Cd1 Mg5 S6 in P31m, #157 by hybrid DFT (HSE06) → calculated band gap 4.12 eV
InGaAl2O6 in C2/c by DFT (r2SCAN) → calculated band gap 2.48 eV
Ho5SbTe5 in C2/m by r2SCAN+rVV10 (remark: 4f levels left out) → calculated band gap 0.00 eV
Au1 Cd2 In1 S2 Se2 in Cm, #8 by G0W0 with spin-orbit coupling → calculated band gap 0.66 eV
O6 Si2 Ti1 in C2/c, #15 by hybrid DFT (HSE06) → calculated band gap 5.31 eV
Ba2MnZn2As2O2 in I4/mmm by DFT (r2SCAN) → calculated band gap 0.00 eV
Bi1 Na1 O2 in C2/c, #15 by DD-r2SCANH with spin-orbit coupling → calculated band gap 2.70 eV
N4 Y1 Zr4 in I4/m, #87 by DFT (r2SCAN) → calculated band gap 0.00 eV
Al1 Li1 S2 in Pna21, #33, start: r²SCAN by GW (G₀W₀@r2SCAN) → calculated band gap 6.35 eV
brannerite-type MnV2O6 in C2/m by hybrid DFT (HSE06) → calculated band gap 1.98 eV [experimental value: band gap = 1.31 eV (powder, diffuse reflectance)]
Zr4Ni3Rh in Pmm2 by DFT (r2SCAN) → calculated band gap 0.00 eV
Ag1 Bi4 S7 in Cm, #8 by r2SCAN+rVV10 → calculated band gap 0.00 eV